First-principles data

Formula & Symmetry & Case & Functional & Volume per atom [A^3/atom] & experiment \\
\hline
La2SeSCl2 & Pmn21 & - & r2SCAN meta-GGA & 25 & - \\
Cd2Zn2Se3Te & Pm & - & DFT-LDA & 26 & - \\
zirconium sulfide Zr2S & P-3m1 & - & HSE06 hybrid DFT & 20 & - \\
intermetallic Mg2Pd3Zn & P4/mmm & - & HSE06 hybrid DFT & 15 & - \\
LiAgAl2Se3Te & P1 & - & r2SCAN meta-GGA & 25 & - \\
Sr4CaS5 & I4/mmm & - & PET-MAD-S 1.6 (machine-learned potential) & 27 & - \\
intermetallic PtAuAg2 & R3m & - & HSEsol & 16 & - \\
Cs2CaCl4 & I4/mmm & - & PBE0 & 36 & - \\
yttrium nickel zinc carbide Y2NiZnC & P4/mmm & - & r2SCAN+rVV10 & 18 & - \\
La3YO8 & Cm & - & r2SCAN+D3(BJ) & 15 & - \\
GaAl3Sb3As & Pmm2 & +1.5% biaxial strain in the (100) plane & r2SCAN meta-GGA & 28 & - \\
La4Se3O4 & Amm2 & -1.6% biaxial strain in the (010) plane & DFT (PBEsol) & 20 & unstrained La4Se3O4 (Amm2): volume 21.02 Å³/atom (298 K, diffraction) \\